First-principles data

crystal  symmetry  system  theory  remark  result  experiment
MgLa3S  Pmmm  -  r²SCAN  -  cell volume per atom 33.2 Å^3/atom  -
Mn2Ni3AlS8  R-3m  -  r²SCAN+rVV10  -  ΔHf -0.82 eV/atom  -
InSbSe  Cm  -  TM  -  directionally averaged hole effective mass (harmonic mean) 0.590 m_e  -
Tl2SeCl4Br2  I4/mmm  +3% biaxial strain in the (001) plane, other dimensions held  HSE06  -  CBM effective mass 0.57 m_e  -
Sc6In2N  Fm-3m  -  PBEsol  -  cell volume per atom 19.6 Å^3/atom  -
FrKCuAuTe2  P3m1  -  PBEsol  -  cell volume per atom 32.4 Å^3/atom  -
FeCoSi  P3m1  (11-20) plane strained biaxially by -1%  PBEsol  -  net spin moment 0.93 μ_B/atom  -
zinc blende beryllium selenide  F-43m  -3% biaxial strain parallel to (111), zero out-of-plane strain  HSE06  -  calculated band gap Eg 3.23 eV  unstrained BeSe (adamantine, F-43m): band gap = 4.3 eV (300 K)
ZrV2C  Cmcm  -1.2% biaxial strain in the (010) plane  v2-sregTM  -  density of states N(E) averaged over approximately EF ± 0.2 eV 0.732 states/eV per atom  -
Nb7Ge  I4/mmm  -  AM05  -  ΔHf -0.08 eV/atom  -
VSiC2  R3m  -  PET-OMat-S (machine-learned potential)  -  Voigt–Reuss–Hill shear modulus 84.76 GPa; aggregate Young's modulus Y (VRH) 222.3 GPa; elastic stiffness c11 353.5 GPa; elastic stiffness c12 120.8 GPa; elastic stiffness c13 109.2 GPa; elastic stiffness c33 381.8 GPa  -
HgMg4S5  I-4  [110] axis strained uniaxially by +4.5%  CHGNet 0.3.0 (machine-learned potential)  -  cell volume per atom 24.1 Å^3/atom  -
Sc4ZnAuAg6  I4mm  -  PBEsol  -  softest optical mode frequency at q = 0 (negative if unstable) 48.67 cm^-1  -
BaNdMn2O5  P4/mmm  -  MS-B86bl  -  net spin moment 1.26 μ_B/atom  -
In3Ga2N5  I-4m2  -  r²SCAN  -  directionally averaged hole effective mass (harmonic mean) 0.152 m_e; Voigt–Reuss–Hill shear modulus 71.73 GPa; aggregate Young's modulus Y (VRH) 187.0 GPa; elastic stiffness c11 278.7 GPa; elastic stiffness c12 63.47 GPa  -
Co2TaSi2  I4/mmm  -2.4% biaxial strain in the (100) plane  PBEsol+DMFT  -  largest lasting magnetic moment of any d shell in the paramagnetic regime 0.111 μB; largest instantaneous d-shell magnetic moment 1.325 μB; quasiparticle mass enhancement 1.217  -
Zr2Pd7  C2/m  -  PBEsol  -  mean radius of the first coordination shell around the palladium site 2.787 Å  -
NiAs-type vanadium monosulfide  P63/mmc  at a pressure of 5 GPa  PBEsol  -  density of states N(E) averaged over approximately EF ± 0.2 eV 0.679 states/eV per atom; mean Fermi velocity ⟨vF⟩ 3.940 10⁵ m/s  -
Co2NiGeSi2  P4/mmm  -  RPA@PBEsol  doubtful: it includes the strain energy of another functional's geometry  ΔHf -0.12 eV/atom  -
NbI5  P-1  at 4 GPa  r²SCAN+D3(BJ)  -  directionally averaged hole effective mass (harmonic mean) 0.421 m_e  -
Nb4ZnSnC2  P-6m2  -  r²SCAN  -  mass density 7.922 g/cm³; ⟨dNN⟩ 2.367 Å; cell parameter a 3.193 Å; cell parameter along the c axis 13.76 Å; ⟨d⟩ from the Nb site to its 3 NNs 2.188 Å  -
Lu3ScHfN4  Cm  -  PBEsol  -  cell volume per atom 13.8 Å^3/atom  -
Cs2KBiBr6  Fm-3m  -  r²SCAN  -  CBM effective mass 0.55 m_e  -
Ge2HCl5  P21/c  -  r²SCAN+D3(BJ)  -  CBM effective mass 1.47 m_e  -
UNi2In  Fm-3m  -  r²SCAN  doubtful  softest optical mode frequency at q = 0 (negative if unstable) -39.10 cm^-1  -
V2NiAl2B2  Cmmm  (001) plane strained biaxially by -3%  r²SCAN  -  distance from vanadium to the furthest atom in its first coordination sphere 2.241 Å; (001) out-of-plane strain 2.400 %  -
strontium plumbate  Imma  -  MACE-MPA-0 (machine-learned potential)  -  cell volume per atom 15.4 Å^3/atom  SrPbO3 (Pnma): volume = 14.54 Å³/atom (diffraction)
Mg3Sn4GeO8  Pm  -  r²SCAN+rVV10  -  cell volume per atom 15.8 Å^3/atom  -
La4HfZrO10  Amm2  -  MACE-MPA-0 (machine-learned potential)  -  bulk modulus K 117 GPa  -
V3NiGe2Si2  Pmm2  -  PBEsol  -  cell volume per atom 13.2 Å^3/atom  -
C6H6INO  P21  -  HSE06+D3(BJ)  -  calculated Eg (direct) 4.620 eV; directionally averaged hole effective mass (harmonic mean) 1.812 m_e; Voigt–Reuss–Hill shear modulus 5.49 GPa; aggregate Young's modulus Y (VRH) 14.26 GPa; ν (Hill average) 0.298  -
Ni6AlS2  I4mm  -  PBEsol  -  ΔHf -0.46 eV/atom  -